Calculated properties

FeMo5Ge2 (P-4m2) by DFT-PBEsol -> spin polarisation near the Fermi level 6.75 %, shear modulus (Hill average) 105.8 GPa, Young's modulus (Hill average) 276.4 GPa, highest zone-centre vibration of the computed cell 289.2 cm⁻¹, largest spin moment on one atom 1.558 μB, energy of mixing from Fe3Ge and Mo3Ge in the Pm-3n structure 88.77 meV/atom
TiCoGe (P-62m, no. 189), under biaxial strain of +3.6% in the (0001) plane by WC -> spin polarisation near the Fermi level 4.30 %, largest spin moment on one atom 0.473 μB
V$_3$Mo$_3$Au$_2$ (R32, no. 155) by optB88-vdW -> spin polarisation near the Fermi level -1.54 %, largest spin moment on one atom 0.466 μB
Ca$_2$HfVN$_4$ (P2/m, no. 10), at the lattice parameters of Ca$_2$HfTaN$_4$ by BEEF-vdW -> spin polarisation near the Fermi level 86.97 %, largest spin moment on one atom 0.964 μB
DyGeTe$_3$ (P-31m, no. 162) by rVV10 -> spin polarisation near the Fermi level -74.48 %, largest spin moment on one atom 4.702 μB
CrNi2 (P63/mmc) by DFT (r2SCAN) (remark: doubtful) -> spin polarisation near the Fermi level -7.44 %, largest spin moment on one atom 0.513 μB
trigonal VReS₃Se (P3m1), in the unit cell of WReS₃Se by rVV10 -> spin polarisation near the Fermi level -20.93 %, largest spin moment on one atom 0.622 μB
Tl$_4$IrO$_4$ (C2/m, no. 12) by DFT-PBEsol -> spin polarisation near the Fermi level -31.02 %, shear modulus (Hill average) 11.16 GPa, Young's modulus (Hill average) 28.76 GPa, largest spin moment on one atom 0.961 μB, Poisson's ratio (Hill average) 0.288, longitudinal speed of sound in a polycrystal 1.929 km/s
Ba$_2$IrNiO$_6$ (Fm-3m, no. 225), under biaxial strain of +1% in the (001) plane by DFT-PBEsol -> spin polarisation near the Fermi level 50.35 %, largest spin moment on one atom 1.669 μB, energy relative to the unstrained cell 1.693 meV/atom
Pt$_7$Ni$_2$ (P-31m, no. 162), at 5 GPa by DFT-PBEsol (remark: doubtful) -> spin polarisation near the Fermi level -38.53 %
TiPdTe$_4$ (P-3m1, no. 164), at the lattice parameters of PtPdTe$_4$ by DFT-PBEsol -> spin polarisation near the Fermi level 44.48 %, largest spin moment on one atom 0.396 μB, resistivity times mean free path, ρλ (mean over directions) 26.38 10⁻¹⁶ Ω m², resistivity times mean free path, ρλ (in the basal plane) 20.41 10⁻¹⁶ Ω m², resistivity times mean free path, ρλ (along c) 63.62 10⁻¹⁶ Ω m²
FeSi (P6/mmm, no. 191) by HISS (remark: doubtful) -> spin polarisation near the Fermi level 10.36 %
Dy$_4$Pt$_4$BiSb$_3$ (P-43m, no. 215) by hybrid DFT (HSE06) -> spin polarisation near the Fermi level -90.70 %, largest spin moment on one atom 5.159 μB
CaCo3SnGe (P-6m2), on the lattice of CaRh3SnGe by DFT (r2SCAN) (remark: doubtful) -> spin polarisation near the Fermi level -18.28 %
Sr$_2$Mn$_2$OSe$_2$F$_2$ (I4/mmm, no. 139), at 12 GPa by DFT (LDA) -> spin polarisation near the Fermi level -10.51 %, largest spin moment on one atom 3.507 μB
CuFeSb (P4/nmm) by DFT (r2SCAN) -> spin polarisation near the Fermi level -22.86 %, largest spin moment on one atom 2.819 μB; vs measured: ordered moment = 1.5 μB (for Fe, neutron powder diffraction)
VPd3 (Pm-3m) by DFT (r2SCAN) -> spin polarisation near the Fermi level 59.60 %, largest spin moment on one atom 1.676 μB
CoPdCu$_2$N (P4/mmm, no. 123), under biaxial strain of -1.5% in the (001) plane by AM05 -> spin polarisation near the Fermi level -62.79 %, largest spin moment on one atom 1.279 μB, mean in-plane stress, positive in tension -5.199 GPa
CaCo$_2$O$_6$ (P-31m, no. 162), uniaxially strained by +0.75% along [11-20] by hybrid DFT (HSE06) (remark: doubtful: the run may have ended in a false, metastable or unconverged electronic or spin state) -> spin polarisation near the Fermi level -100 %
V$_4$Te$_7$Se (P3m1, no. 156) by HSE06+D3(BJ) -> spin polarisation near the Fermi level 22.48 %, largest spin moment on one atom 1.781 μB
Lu$_4$NbV$_3$Si$_4$ (I-42m, no. 121) by DFT-PBEsol -> spin polarisation near the Fermi level 0.84 %, elastic constant C11 245.5 GPa, elastic constant C12 16.05 GPa, elastic constant C13 76.40 GPa, elastic constant C33 212.3 GPa, elastic constant C44 77.19 GPa
Gd$_2$ScInO (P4/mmm, no. 123) by DFT-PBEsol (remark: not the ground state) -> spin polarisation near the Fermi level -27.39 %, shear modulus (Hill average) 50.68 GPa, Young's modulus (Hill average) 127.7 GPa, elastic constant C11 166.1 GPa, elastic constant C12 26.42 GPa, elastic constant C13 64.56 GPa
Ta$_3$Cr (P4/mmm, no. 123), at the lattice parameters of Ta$_3$W by DFT (r2SCAN) -> spin polarisation near the Fermi level -36.00 %, largest spin moment on one atom 2.110 μB
MnNbAl (P6$_3$/mmc, no. 194) by DFT-PBEsol -> spin polarisation near the Fermi level -22.78 %, shear modulus (Hill average) 62.97 GPa, Young's modulus (Hill average) 165.8 GPa, elastic constant C11 257.1 GPa, elastic constant C12 122.4 GPa, elastic constant C13 78.68 GPa
Sc4HfTiIn6 (I4/mmm), +2.25% biaxial strain in the (001) plane by DFT (r2SCAN) -> spin polarisation near the Fermi level 20.95 %, largest spin moment on one atom 0.939 μB
Ge$_2$MnSe$_4$ (R-3m, no. 166) by rVV10 (remark: doubtful: two programs disagree under rVV10) -> spin polarisation near the Fermi level 15.73 %
Y$_2$TiNbGe$_2$ (P-4m2, no. 115) by DFT (r2SCAN) -> spin polarisation near the Fermi level 42.50 %, largest spin moment on one atom 0.188 μB, Drude plasma energy (mean over directions) 2.741 eV, Drude plasma energy (in the basal plane) 3.184 eV, Drude plasma energy (along c) 1.506 eV, resistivity times mean free path, ρλ (mean over directions) 22.89 10⁻¹⁶ Ω m²
Ba2CuAuO4 (P4/mmm) by DFT (r2SCAN) -> spin polarisation near the Fermi level -60.20 %, largest spin moment on one atom 0.177 μB
FeNbF6 (Fm-3m) by DFT (r2SCAN) -> spin polarisation near the Fermi level -100 %
CoPt$_8$ (I4/mmm, no. 139) by DFT-PBEsol -> spin polarisation near the Fermi level -33.58 %, largest spin moment on one atom 2.117 μB
ErFe₂Si₂ (I4/mmm), +1% biaxial strain parallel to (001) by rev-vdW-DF2+U -> spin polarisation near the Fermi level 5.06 %, largest spin moment on one atom 2.982 μB
Lu$_3$Ni$_2$O$_6$ (I4/mmm, no. 139), at the lattice parameters of La$_3$Ni$_2$O$_6$ by vdW-DF-cx (remark: doubtful) -> spin polarisation near the Fermi level -6.47 %, largest spin moment on one atom 0.127 μB